DFT results

Calculations on Fe2Co2PdPtMnNi in R3m (pressure: 12 GPa) with PBE yield a ΔV/V_0 of -8.826 %.
Calculations on InB7N8 in Cmm2 (pressure: 2 GPa) with rev-vdW-DF2 (remark: doubtful) yield a hole eff. mass (directional harmonic avg.) of 0.706 m_0.
Calculations on ZrCl4 in P2/c ((001) biaxial strain, ε = -3.6%) with PBE+D3(BJ) yield a softest optical mode frequency at q = 0 (negative if unstable) of 51.89 cm^-1, a mean high-frequency relative permittivity of 3.531 and an isotropically averaged refractive index n(λ → ∞) of 1.879.
Calculations on Ge5SiN8 in R-3m (+1.5% biaxial strain in the (0001) plane) with HSE06@PBE yield a calculated E_g of 3.00 eV.
Calculations on In4GaAlP6 in Cm (shear strain of +3.38% between the [001] and [010] directions) with PET-OMAD-S (machine-learned potential) yield a strain energy E_s of 1.833 meV/atom and a tangential stress of 0.726 GPa.
With GLLB-SC, we obtain for Hf3Se2S4 in P-1 a calculated min. direct gap of 2.250 eV.
Calculations on ScAg2Mg in Fm-3m with LAK yield a near-Fermi-level density of states (DOS, window half-width ≈ 0.2 eV) of 0.599 states/eV per atom and a Fermi velocity averaged over the Fermi surface of 5.626 10⁵ m/s.
With GLLB-SC, we obtain for MgCdS2 in R3m (-1.5% biaxial strain in the (10-10) plane) a calculated E_g of 3.59 eV.
Calculations on Li2MnV3O8 in R3m (at 2 GPa, starting from the R3m structure) with LAK yield a total magnetic moment per atom of 0.57 μB per atom.
Calculations on SnPbHf2O6 in Amm2 ((010) plane strained biaxially by +2%, remaining dimensions unchanged) with PBE yield a hole eff. mass (directional harmonic avg.) of 0.650 m_0.
With GLLB-SC, we obtain for rocksalt SrSe in Fm-3m (uniaxial [001] strain of -1.2%) a hole eff. mass (directional harmonic avg.) of 0.515 m_0.
Calculations on Co4GeSi3 in R3 (at 16 GPa) with LDA yield a ΔV/V_0 of -5.630 %.
Calculations on Mg2Si in Fm-3m with PBEsol yield a volume of 21.0 Å^3/atom. As measured, it has a volume of 21.22 Å³/atom (diffraction).
With PBEsol, we obtain for GaAl3B2N6 in P3m1 (pressure: 8 GPa) a unit cell dimension a of 2.922 angstrom, a unit-cell parameter c of 14.34 angstrom, a crystal density of 4.013 g/cc, a ⟨d_NN⟩ of 1.711 angstrom, a shortest Al–neighbor distance in the first coordination shell of 1.817 angstrom and a maximum distance from Al to its first-shell neighbors of 1.873 angstrom.
Calculations on SnSi5C6 in P3m1 ((0001) biaxial strain, ε = +1.2%) with HSE06@PBE yield a calculated E_g of 1.90 eV.
With LDA, we obtain for rocksalt ScP a bulk modulus of 111 GPa.
Calculations on HfZrC2 in Imma with RPBE yield a near-Fermi-level density of states (DOS, window half-width ≈ 0.4 eV) of 0.151 states/eV per atom.
With HSE06@PBE, we obtain for 1T-SnSe2 in P-3m1 (-1.5% biaxial strain in the (0001) plane, other dimensions held) a calculated min. direct gap of 1.757 eV. When unstrained SnSe2 (CdI2 type, P-3m1) is measured, the smallest direct gap is 1.62 eV (single crystal, 300 K, forbidden direct transitions, optical absorption edge).
With PET-OMAD-S (machine-learned potential), we obtain for RbC8 in Fddd (uniaxial [010] strain of -1.5%) a volume of 13.0 Å^3/atom.
With PBEsol, we obtain for Mg4CuSe5 in I4/mmm (+1.5% biaxial strain in the (001) plane) a strain along the (001) plane normal of -0.909 %.
With r2SCAN, we obtain for a 2D slab of W2MoS6 (uniaxial strain ε_yy = +2.4%, y in-plane and ⊥ shortest lattice vector) a CBM depth below vacuum of 4.12 eV.
Calculations on Rb2MnTe2 in Ibam ((001) biaxial strain, ε = -2.25%) with PET-OMat-S (machine-learned potential) yield a volume of 39.7 Å^3/atom. Experimentally, unstrained Rb2MnTe2 (Ibam) has a volume of 39.08 Å³/atom (diffraction).
Calculations on NbSSe in P-6m2 (uniaxial [0001] strain of +1.5%) with LDA (remark: doubtful) yield a near-Fermi-level density of states (DOS, window half-width ≈ 0.4 eV) of 0.701 states/eV per atom.
Calculations on Ba2SnZrO6 in P4/mmm with rigid-ion Morse (force field) yield a C44 of 89.48 GPa, a Voigt-Reuss-Hill Poisson ratio ν_VRH of 0.252, a polycrystalline longitudinal sound velocity of 6.691 km/s, a polycrystalline shear wave velocity of 3.851 km/s and an elastic Debye temperature θ_D of 523.0 K.